Calculations on PuTl$_2$I$_2$Br$_4$ (Immm) with r2SCAN+rVV10 shifted to the HSE06 gap yield a refractive index at long wavelengths of 2.18, an electronic permittivity of 4.77, a refractive index at 589 nm of 2.36, a birefringence at long wavelengths of 0.088, a birefringence at 589 nm of 0.255 and an onset of direct absorption at 1 per μm of 1.65 eV. With r2SCAN+rVV10 shifted to the HSE06 gap, we obtain for PuPbNa$_2$Se$_4$ (P2/m) a refractive index at long wavelengths of 2.97, an electronic permittivity of 8.83, a refractive index at 589 nm of 2.73, a birefringence at long wavelengths of 0.628, a birefringence at 589 nm of 0.221 and an onset of direct absorption at 1 per μm of 0.79 eV. Calculations on SnBa$_3$O$_5$ (I4/mcm) with r2SCAN shifted to the HSE06 gap yield a refractive index at long wavelengths of 1.92, an electronic permittivity of 3.70, a refractive index at 589 nm of 1.96, a birefringence at long wavelengths of 0.006, a birefringence at 589 nm of 0.006 and a Abbe number of 31. With r2SCAN+rVV10 shifted to the HSE06 gap, we obtain for PdAcI (R$\bar{3}$m) a refractive index at long wavelengths of 4.22, an electronic permittivity of 17.8, a refractive index at 589 nm of 2.65, a birefringence at long wavelengths of 1.684, a birefringence at 589 nm of 0.167 and an onset of direct absorption at 1 per μm of 0.62 eV. With r2SCAN+rVV10 shifted to the HSE06 gap, we obtain for AcCsSe$_2$ (R$\bar{3}$m) a refractive index at long wavelengths of 2.15, an electronic permittivity of 4.64, a refractive index at 589 nm of 2.26, a birefringence at long wavelengths of 0.071, a birefringence at 589 nm of 0.093 and a Abbe number of 13. Calculations on C$_{12}$H$_{13}$N$_5$O$_2$S (P$\bar{1}$) with r2SCAN+rVV10 shifted to the HSE06 gap yield a refractive index at long wavelengths of 1.80, an electronic permittivity of 3.23, a refractive index at 589 nm of 1.85, a birefringence at long wavelengths of 0.457, a birefringence at 589 nm of 0.530 and a Abbe number of 18. Calculations on Al$_2$Cu$_2$TeSe$_3$ (C2) with r2SCAN shifted to the HSE06 gap yield a refractive index at long wavelengths of 2.61, an electronic permittivity of 6.82, a refractive index at 589 nm of 2.87, a birefringence at long wavelengths of 0.010, a birefringence at 589 nm of 0.069 and an onset of direct absorption at 1 per μm of 2.23 eV. With r2SCAN shifted to the HSE06 gap, we obtain for LaInF6 (Fm-3m) a refractive index at long wavelengths of 1.38, an electronic permittivity of 1.91, a refractive index at 589 nm of 1.39, a Abbe number of 79, an onset of direct absorption at 1 per μm of 8.87 eV and a calculated onset above band gap of 0.72 eV. Calculations on Co$_2$CsSbBr$_8$ (R$\bar{3}$) with r2SCAN+U+rVV10 shifted to the HSE06 gap yield a refractive index at long wavelengths of 2.07, an electronic permittivity of 4.27, a refractive index at 589 nm of 2.18, a birefringence at long wavelengths of 0.019, a birefringence at 589 nm of 0.027 and a Abbe number of 12. Measurements on BeSe (F-43m) find an electronic permittivity of 6.1. With r2SCAN+rVV10 shifted to the HSE06 gap, we obtain for beryllium selenide (P4/nmm) a refractive index at long wavelengths of 2.30, an electronic permittivity of 5.30, a refractive index at 589 nm of 2.38, a birefringence at long wavelengths of 0.097, a birefringence at 589 nm of 0.112 and a Abbe number of 24. With r2SCAN+rVV10 shifted to the HSE06 gap, we obtain for NpYK$_2$Te$_4$ (P2/m) a refractive index at long wavelengths of 2.49, an electronic permittivity of 6.20, a refractive index at 589 nm of 2.93, a birefringence at long wavelengths of 0.233, a birefringence at 589 nm of 0.576 and an onset of direct absorption at 1 per μm of 2.04 eV. Calculations on weberite-type ScMgNa$_2$F$_7$ with r2SCAN shifted to the HSE06 gap yield a refractive index at long wavelengths of 1.39, an electronic permittivity of 1.94, a refractive index at 589 nm of 1.40, a birefringence at long wavelengths of 0.013, a birefringence at 589 nm of 0.013 and a Abbe number of 90.